How well do first-principles methods describe UAs (Fm-3m)?

### Bulk modulus
| source | value | notes |
|---|---|---|
| MACE-MPA-0 (machine-learned potential) | 89.81 GPa | calculated |
| DFT (LDA) | 109.2 GPa | calculated |
| DFT-PBEsol | 98.62 GPa | calculated |
| SevenNet-l3i5 (machine-learned potential) | 90.88 GPa | calculated |
| lab | 100.7 GPa | 6-coordinated |
| lab | 90 GPa | - |

### Volume
| source | value | notes |
|---|---|---|
| MACE-MPA-0 (machine-learned potential) | 24.14 Å³/atom | calculated |
| r2SCAN-L | 26.26 Å³/atom | calculated |
| DFT-r2SCAN | 26.1 Å³/atom | calculated |
| DFT (LDA) | 22.31 Å³/atom | calculated |
| SevenNet-0 (machine-learned potential) | 24.22 Å³/atom | calculated |
| DFT-PBEsol | 22.97 Å³/atom | calculated |
| MS-PBEl | 23.36 Å³/atom | calculated |
| rVV10 | 25.08 Å³/atom | calculated |
| SevenNet-l3i5 (machine-learned potential) | 24.24 Å³/atom | calculated |
| lab | 23.96 Å³/atom | diffraction |

### Lattice constant a
| source | value | notes |
|---|---|---|
| DFT-PBEsol | 5.685 Å | calculated |
| lab | 5.78 Å | NaCl type, x-ray diffraction |
| lab | 5.77 Å | NaCl type |
| lab | 5.767 Å | NaCl type |
| lab | 5.779 Å | NaCl type |